- PbCd2SnSe4 in Pmmm: LAK (remark: doubtful: it includes the strain energy of another functional's geometry) formation energy per atom -0.53 eV per atom
- GaAl2P3 in Cc: SevenNet-0 (machine-learned potential) cell volume per atom 20.9 Å³ per atom
- MnReB8 in P2/m, at the lattice parameters of MnFeB8: r2SCAN meta-GGA bulk modulus B0 399 GPa
- Ga5Sn2 in C2/m: PET-OMAD-S (machine-learned potential) min. optical phonon freq. at Γ (imag. as negative) 31.86 cm⁻¹
- B-Ta2O5 in C2/c, +0.5% biaxial strain in the (001) plane: HSE06 hybrid DFT cell volume per atom 12.1 Å³ per atom; vs observed: unstrained Ta2O5 (Pmmm): volume = 12.73 Å³/atom (diffraction)
- C2H4N2Se2 in P2_1/c: evGW0@r²SCAN calculated minimum direct energy gap 4.069 eV
- NpB2Ge in R-3m: PET-OMat-S (machine-learned potential) single-crystal elastic constant C11 203.4 GPa, single-crystal elastic constant C12 90.78 GPa, single-crystal elastic constant C13 39.24 GPa, single-crystal elastic constant C33 128.4 GPa, single-crystal elastic constant C44 -4.83 GPa
- BaZnPb6 in P4/mmm, at the lattice parameters of BaZnIn6: HISS+SOC calculated bandgap energy 0.00 eV
- TiPt3S3Se5 in P3m1: HSE06+D3(BJ) calculated bandgap energy 0.00 eV
- Ti4NbCo5 in P4/mmm: DFT (PBEsol) net magnetization 0.17 μB per atom
- ordered Cd0.75Mg0.25S0.5Te0.5 in Pmm2, biaxial ε∥ = +0.8%, (100) plane: MS2 calculated minimum direct energy gap 1.126 eV
- Ba2CuO2F2 in I4/mmm, under an applied pressure of 8 GPa: DFT (PBEsol) cell volume per atom 14.5 Å³ per atom
- FePt6Au in P4/mmm: PBEsol+DMFT largest long-lived d-shell local moment in the paramagnetic state 2.901 μ_B, maximum short-time (τ = 0) d-shell moment 3.046 μ_B
- Cs2LiCrH6 in P-3m1, spins ferromagnetic: DFT (PBEsol) calculated bandgap energy 2.23 eV
- A15 Mo3Pt in Pm-3n, under an applied pressure of 5 GPa: LAK D(E) averaged from about 0.2 eV below to about 0.2 eV above EF 1.082 states/eV per atom
- W2MoSe4Te2 in P3m1, biaxial ε∥ = +0.75%, (0001) plane: rev-vdW-DF2 cell volume per atom 23.1 Å³ per atom